| crystal | symmetry | case | measured | functional | remark | calculated band gap E_g [eV] |
|---|---|---|---|---|---|---|
| rhombohedral CaSnN2 | R-3m | (11-20) surface plane, 13.2 Å slab | bulk CaSnN2 (R-3m): band gap = 2.3 eV (UV-vis diffuse reflectance) | HSE06 hybrid DFT | - | 1.48 |
| tetragonal Nb4W5 | I4/mmm | - | - | HISS | - | 0.00 |
| tetragonal TaMo | P4mm | (110) surface plane, 9.0 Å slab | - | HSE06 hybrid DFT | - | 0.00 |
| monoclinic La2GaN3 | C2/c | (001) surface plane, 11.9 Å slab | - | HISS | - | 2.96 |
| LuBiO4 | C2/c | (010) surface, 5.5 Å film | - | HSE06 hybrid DFT | - | 2.75 |
| tetragonal Pd6ZnSi | I4/mmm | (100) surface plane, 6.1 Å slab | - | HSE06 hybrid DFT | - | 0.00 |
| tetragonal Fe3RhCo2 | P4/mmm | - | - | HISS | - | 0.00 |
| hexagonal SmCuSi | P6_3/mmc | - | - | HSEsol | - | 0.00 |
| Hf5NbIn2 | I4/mmm | (100) surface, 6.5 Å film | - | r2SCAN meta-GGA | - | 0.00 |
| tetragonal CaMgY2 | P4/mmm | - | - | vdW-DF3-opt2 | - | 0.00 |
| PtAg | Pmmn | (010) surface, 7.1 Å film | - | r2SCAN meta-GGA | - | 0.00 |
| CuSnSb | P3m1 | (11-20) surface, 10.1 Å film | - | DFT-LDA | - | 0.00 |
| HfNi2Cu | I4/mmm | (100) surface, 7.5 Å film | - | GGA-PBEsol | - | 0.00 |
| tetragonal LaCu2GaGe | P4/nmm | - | - | HSE06 hybrid DFT | - | 0.00 |
| monoclinic Ti2ZrMoTe8 | P2/m | two-dimensional crystal, 2-layer | - | DFT-LDA | not the ground state | 0.00 |
| orthorhombic ordered CsRbTe0.5Se0.5 | Imma | - | - | DSH | - | 3.69 |